W2MnPd9 in P4/mmm by DFT (PBEsol) (remark: without LO-TO splitting) → top zone-centre optical mode 221 cm⁻¹
Ba2OTe in P4/nmm, -3% biaxial strain in the (001) plane by DFT (PBEsol) → volume 29.9 Å3/atom; vs measured: unstrained Ba2OTe (P4/nmm): volume = 31.49 Å³/atom (200 K, diffraction)
Tl4AsP3S8Se8 in C2, #5 by DFT (PBEsol) → volume 26.3 Å3/atom
Mo4ZrN4 in I4/m by r2SCAN+SOC → volume 11.1 Å3/atom
RuSrTeO6 in P312, #149 by N12 → highest spin magnetic moment among all atomic sites 1.414 Bohr magnetons
V6C3O in R3 by GFN1-xTB (tight binding) → incompressibility 158 GPa
cobalt platinum nickel germanide (CoPtNi2Ge2) in P4mm, #99, using the PdPtNi2Ge2 cell parameters by vdW-DF2 → mean density of states in a window of roughly ±0.2 eV centred on E_F 0.718 states/eV per atom, spin polarization near E_F -57.30 %, highest spin magnetic moment among all atomic sites 0.690 Bohr magnetons
Cs6OSe2 in P-3m1, at 0.5 GPa by DFT-LDA → volume 33.8 Å3/atom
ZrPd6Bi in P4/mmm by r2SCAN meta-GGA → mean density of states in a window of roughly ±0.2 eV centred on E_F 0.434 states/eV per atom
InCu2BSe4 in C2, #5 by DFT (PBEsol) (remark: doubtful: it relaxed to a cell whose proportions differ from the given one's by over 8%) → absorption edge at α = 10 μm⁻¹ 1.628 eV, reflectance R at λ = 589 nm 38.01 %, n(589 nm) 3.410, optical extinction coefficient at a wavelength of 589 nm 1.599, n(193 nm) 1.978, optical extinction coefficient at a wavelength of 193 nm 2.065
RbLi2YCl6 in R-3 by SevenNet-l3i5 (machine-learned potential) → volume 30.3 Å3/atom
LiNb13O33 in C2/m, +2.25% shear strain between [100] and [010] by HSE06 hybrid DFT (remark: doubtful: the cells may differ in a second way, such as a distortion that only some of them made, so their differences needn't come from the stated change) → mean nearest-neighbour (NN) spacing 1.858 angstrom